NbWCo4 [F-43m] by GGA-PBEsol -> net magnetic moment 0.14 μB per atom
Ni$_3$Cu$_3$Ga$_2$ [Pmmm] by MACE-MPA-0 (machine-learned potential) (remark: without LO-TO splitting) -> highest zone-center phonon frequency 237 cm⁻¹
C$_4$H$_6$Te$_2$ [Fdd2] by LAK (remark: doubtful) -> mean electron effective mass 1.63 electron masses
CaZn$_5$Se$_2$Te$_4$ [P3m1] by PBEsol0 -> calculated smallest direct gap 2.154 eV
TlOI [Pmmn] by rev-vdW-DF2 -> volume 26.3 Å³ per atom
ordered Ge$_{0.5}$Sn$_{0.25}$Si$_{0.25}$O$_2$ [Pmmm] by evGW0@PBEsol -> calculated smallest direct gap 4.099 eV
K$_2$HfPoO$_6$ [Fm$\bar{3}$m] by GGA-PBEsol (remark: without LO-TO splitting) -> highest zone-center phonon frequency 784 cm⁻¹
NbWCo9Cu [R3m] by r²SCAN -> density 10.46 g/cm³, mean distance to the nearest neighbour 2.477 Å, lattice constant a 5.075 Å, lattice constant c 18.58 Å, mean distance from the Nb site to its 12 nearest neighbours 2.559 Å
CuHgF5 [C2/m] by r²SCAN (remark: doubtful) -> volume 13.4 Å³ per atom
Ge2Te3 [P-31m], +0.5% uniaxial strain along [0001] by r2SCAN+rVV10 -> mean transverse strain -0.073 %
V2Mn3Co [R-3m] by GGA-PBEsol -> volume 11.3 Å³ per atom
C$_{18}$H$_{10}$Cl$_2$N$_2$O$_4$ [P2$_1$/c] by BEEF-vdW (remark: without LO-TO splitting) -> highest zone-center phonon frequency 3192 cm⁻¹
BaP$_2$O$_4$H$_4$ [Ccce], +1% uniaxial strain along [001], other dimensions held by rev-vdW-DF2 -> mean electron effective mass 0.74 electron masses
BaTa2O6 [C2/m] by HSE -> density 6.993 g/cm³, mean distance to the nearest neighbour 1.966 Å, lattice constant a 9.991 Å, lattice constant b 3.901 Å, lattice constant c 7.881 Å, β of the conventional cell 113.0 ° [lab value: BaTa2O6 (hexagonal, P6/mmm): density 7.65 g/cm³ (experimental density)]
ordered AlP$_{0.2}$Sb$_{0.8}$ [R3m], +1.5% biaxial strain in the (0001) plane by HSE -> lattice constant a 4.328 Å, lattice constant c 51.93 Å, density 3.861 g/cm³, mean distance to the nearest neighbour 2.594 Å, shortest distance from Al to its first shell of neighbours 2.375 Å, longest distance from Al to its first shell of neighbours 2.668 Å
Ni$_7$Cu$_2$ [C2/m], on the lattice of Pd7Cu2 by BEEF-vdW -> density of states within about 0.2 eV of the Fermi level 1.875 states/eV per atom, spin polarisation near the Fermi level -79.97 %, largest spin moment on one atom 0.696 μB
MnGe [P6/mmm], spins alternating (0001) planes by LDA+SOC -> density of states within about 0.4 eV of the Fermi level 1.006 states/eV per atom, largest spin moment on one atom 1.702 μB, largest orbital moment on one atom, in size 0.026 μB [lab value: MnGe (B20, P213): ordered moment 1.81 μB (for Mn, neutron powder diffraction)]
PbHgSSe [P3m1] by PBEsol+SOC -> calculated smallest direct gap 0.689 eV
ordered Ga$_{0.5}$Al$_{0.5}$Se [P$\bar{6}$m2] by rev-vdW-DF2 -> volume 25.0 Å³ per atom
VMnCo4Ga2 [R-3m], +1.5% biaxial strain in the (0001) plane by GGA-PBEsol -> calculated band gap 0.00 eV
BaMgPH [P4/nmm] by HSE -> calculated band gap 2.24 eV
Cr$_3$Ni$_2$ [P4/mmm] by r²SCAN (remark: doubtful) -> elastic constant C13 111.7 GPa, elastic constant C33 244.7 GPa, elastic constant C44 115.8 GPa, largest spin moment on one atom 3.036 μB, orbital moment of the most magnetic element -0.010 μB, Poisson's ratio (Hill average) 0.257
Fe$_2$Co [P$\bar{3}$m1], +1.2% biaxial strain in the (0001) plane by r²SCAN -> volume 11.7 Å³ per atom
ordered FeSn$_{0.8}$Si$_{0.2}$ [P4/mmm] by rev-vdW-DF2 (remark: doubtful: it includes the strain energy of another functional's geometry) -> formation energy 0.15 eV per atom